LaPd₂Al₃ in P6/mmm was studied in DFT (PBEsol), where its electronic DOS in a window of about ±0.2 eV centered on the Fermi energy equals 0.471 states/eV per atom, its orientationally averaged unscreened plasma frequency equals 5.384 eV, its free-carrier plasma energy in the ab plane equals 5.501 eV, its ωp ∥ c equals 5.141 eV, its bulk resistivity × MFP, directional mean equals 11.81 10⁻¹⁶ Ω m² and its basal-plane ρλ equals 10.72 10⁻¹⁶ Ω m². Within WC, AgCu5 in P4/mmm (+1.5% uniaxial strain along [110], other dimensions held) is found to have an electronic DOS in a window of about ±0.2 eV centered on the Fermi energy of 0.296 states/eV per atom, an E_strained − E_unstrained of 1.626 meV per atom and a σ (uniaxial, tension positive) of 2.331 GPa. TiPt₂S₅Se in P3m1 was studied in DFT-LDA, where its electronic DOS in a window of about ±0.2 eV centered on the Fermi energy equals 0.119 states/eV per atom. ScZrCo₄ in F4̄3m was studied in r2SCAN meta-GGA, where its electronic DOS in a window of about ±0.2 eV centered on the Fermi energy equals 1.023 states/eV per atom, its orientationally averaged unscreened plasma frequency equals 3.200 eV and its bulk resistivity × MFP, directional mean equals 11.41 10⁻¹⁶ Ω m². Within rMS-RPBEl, ordered GaP₀.₂Sb₀.₈ in R3m is found to have an electronic DOS in a window of about ±0.2 eV centered on the Fermi energy of 0.033 states/eV per atom. Within HSE06 hybrid DFT, La₂TiNbGe₂ in P4̄m2 (-1% biaxial strain in the (001) plane) is found to have an electronic DOS in a window of about ±0.2 eV centered on the Fermi energy of 0.569 states/eV per atom, an E_strained − E_unstrained of 2.544 meV per atom and an average of the two in-plane principal stresses (tension taken as positive) of -1.687 GPa. Measurements on TiCo2Sn (Fm-3m) find an ordered moment of 1.03 μB (for Co, Moment per Co). Heusler TiCo₂Sn was studied in HSE12 (remark: doubtful), where its electronic DOS in a window of about ±0.2 eV centered on the Fermi energy equals 0.176 states/eV per atom, its spin polarisation in the vicinity of the Fermi level equals 10.02 % and its highest spin moment of any atom equals 1.587 μ_B. PdAu₃ in Pmm2 was studied in SCAN (remark: doubtful), where its electronic DOS in a window of about ±0.2 eV centered on the Fermi energy equals 0.352 states/eV per atom and its average Fermi velocity equals 8.488 10⁵ m/s. Within DFT-LDA, BaLaAu₂Sn₂ in P3̄m1 is found to have an electronic DOS in a window of about ±0.2 eV centered on the Fermi energy of 0.607 states/eV per atom. Li₂CdIn in F4̄3m (on the lattice of Li2IrIn) was studied in AM05, where its electronic DOS in a window of about ±0.2 eV centered on the Fermi energy equals 0.210 states/eV per atom and its average Fermi velocity equals 12.20 10⁵ m/s. Sr2IrNi in R3m was studied in PBEsol+SOC, where its electronic DOS in a window of about ±0.2 eV centered on the Fermi energy equals 1.155 states/eV per atom. Within TPSS, AlB2-type MgB2 in P6/mmm (-1.5% uniaxial strain along [11-20]) is found to have an electronic DOS in a window of about ±0.2 eV centered on the Fermi energy of 0.228 states/eV per atom and an average Fermi velocity of 8.340 10⁵ m/s. Within HSEsol+SOC, TaSb₂ in Immm is found to have an electronic DOS in a window of about ±0.2 eV centered on the Fermi energy of 0.650 states/eV per atom. Pt₂CoAl₃ in P4/mmm (+1.5% uniaxial strain along [110], other dimensions held) was studied in r²SCAN+SOC, where its electronic DOS in a window of about ±0.2 eV centered on the Fermi energy equals 0.485 states/eV per atom, its E_strained − E_unstrained equals 2.914 meV per atom and its σ (uniaxial, tension positive) equals 4.505 GPa. Within DFT (PBEsol), CuZnAs in P6₃mc is found to have an electronic DOS in a window of about ±0.2 eV centered on the Fermi energy of 0.099 states/eV per atom, a Hill shear modulus of 28.47 GPa, a Hill-averaged Young's modulus of 76.51 GPa, a stiffness matrix element C11 of 163.6 GPa, a stiffness matrix element C12 of 89.11 GPa and a stiffness matrix element C13 of 43.20 GPa. Within r²SCAN+rVV10, In₂NiCu in P4/mmm is found to have an electronic DOS in a window of about ±0.2 eV centered on the Fermi energy of 0.250 states/eV per atom and an average Fermi velocity of 10.06 10⁵ m/s. YGaAl₂ in P4/mmm was studied in HSE06 hybrid DFT, where its electronic DOS in a window of about ±0.2 eV centered on the Fermi energy equals 0.346 states/eV per atom, its Hill shear modulus equals 58.15 GPa, its Hill-averaged Young's modulus equals 139.0 GPa, its stiffness matrix element C11 equals 162.3 GPa, its stiffness matrix element C12 equals 41.51 GPa and its stiffness matrix element C13 equals 33.55 GPa. Within HSE06 hybrid DFT, SnZr₂Se₃Te₃ in Cm is found to have an electronic DOS in a window of about ±0.2 eV centered on the Fermi energy of 0.190 states/eV per atom. Within r2SCAN meta-GGA, SnGe₅ in P3m1 is found to have an electronic DOS in a window of about ±0.2 eV centered on the Fermi energy of 0.032 states/eV per atom. ZrNi2P2 in I4/mmm (-1% biaxial strain in the (100) plane) was studied in r2SCAN meta-GGA, where its electronic DOS in a window of about ±0.2 eV centered on the Fermi energy equals 0.305 states/eV per atom, its E_strained − E_unstrained equals 2.784 meV per atom and its average of the two in-plane principal stresses (tension taken as positive) equals -3.668 GPa. Hf3In2Al in P4/mmm was studied in r2SCAN meta-GGA, where its electronic DOS in a window of about ±0.2 eV centered on the Fermi energy equals 0.570 states/eV per atom, its orientationally averaged unscreened plasma frequency equals 4.894 eV, its free-carrier plasma energy in the ab plane equals 5.615 eV, its ωp ∥ c equals 2.966 eV, its bulk resistivity × MFP, directional mean equals 12.52 10⁻¹⁶ Ω m² and its basal-plane ρλ equals 9.516 10⁻¹⁶ Ω m². Within HSE06 hybrid DFT, Mo7Au in P4/mmm is found to have an electronic DOS in a window of about ±0.2 eV centered on the Fermi energy of 0.702 states/eV per atom. ZrMo2SiC4 in P3m1 (+1% biaxial strain in the (10-10) plane, other dimensions held) was studied in r2SCAN meta-GGA, where its electronic DOS in a window of about ±0.2 eV centered on the Fermi energy equals 0.330 states/eV per atom, its E_strained − E_unstrained equals 3.363 meV per atom and its average of the two in-plane principal stresses (tension taken as positive) equals 4.105 GPa. Within OFR2, BaNi2As2 in C2/m is found to have an electronic DOS in a window of about ±0.2 eV centered on the Fermi energy of 0.650 states/eV per atom.